Computed values

With GGA-PBEsol, we obtain for ordered Al₁.₅Ga₀.₅O₃ in #155 a computed Eg of 4.82 eV. Experimentally, Al1.5Ga0.5O3 (alloy, R-3c) has a band gap of 7.88 eV (film, XPS energy-loss onset).
With optB86b-vdW, we obtain for Pb₃SeTe₂ in #164 (at 1 GPa) a computed Eg of 0.56 eV.
With rigid-ion Morse (force field), we obtain for Al₂O₃ in #148 a V/N of 8.6 Å^3/atom. Experimentally, Al2O3 (R-3c) has a volume of 8.50 Å³/atom (diffraction).
Calculations on NaTaSO₂ in #123 with DFT-LDA yield a lattice parameter a of 3.898 Å, a cell parameter along the c axis of 4.914 Å, a ρ of 5.961 g/cm³, a ⟨dNN⟩ of 2.212 Å, a shortest Na–neighbor distance in the first coordination shell of 2.756 Å and a d_max from Na to its first coordination shell of 2.756 Å.
Calculations on Cs2LiAsI6 in P4/mmm (+3% biaxial strain in the (001) plane) with r²SCAN yield a DOS within ~0.2 eV of EF of 0.403 states/eV per atom.
Calculations on MgH₂ in #74 (initial symmetry C2/m) with PET-MAD-S 1.6 (machine-learned potential) yield a V/N of 16.3 Å^3/atom. In the lab, MgH2 (P42/mnm) shows a volume of 10.27 Å³/atom (diffraction).
Calculations on Zr₃Ga₂ in #127 (-1.5% (001) biaxial strain) with GGA-PBEsol yield a computed Eg of 0.00 eV.
Calculations on CaYAl₈ in #65 with GGA-PBE yield a lattice parameter a of 5.999 Å, a b-axis length of 11.44 Å, a cell parameter along the c axis of 5.971 Å, a ρ of 2.794 g/cm³, a ⟨dNN⟩ of 2.717 Å and a shortest Y–neighbor distance in the first coordination shell of 3.239 Å.
Calculations on InPbSi in #194 with r²SCAN yield an E_f of 0.43 eV/atom.
With PBE+D3(BJ), we obtain for In4Se3S in P3m1 (-2.4% biaxial strain in the (0001) plane) a V/N of 27.7 Å^3/atom.
Calculations on ordered MoS₁.₂₅Se₀.₂₅Te₀.₅ in #156 (at 2 GPa) with PBE+D3(BJ) yield a lattice parameter a of 3.226 Å, a cell parameter along the c axis of 24.48 Å, a ρ of 6.607 g/cm³, a ⟨dNN⟩ of 2.460 Å, a shortest Se–neighbor distance in the first coordination shell of 2.520 Å and a d_max from Se to its first coordination shell of 2.520 Å.
Calculations on InGa₂As₃ in #156 (+1.6% biaxial strain parallel to (101̄0), zero out-of-plane strain) with PET-MAD-S 1.6+D3(BJ) (machine-learned potential) yield a strain-induced change in total energy of 5.696 meV atom⁻¹ and an average of the two in-plane principal stresses (tension taken as positive) of 2.259 GPa.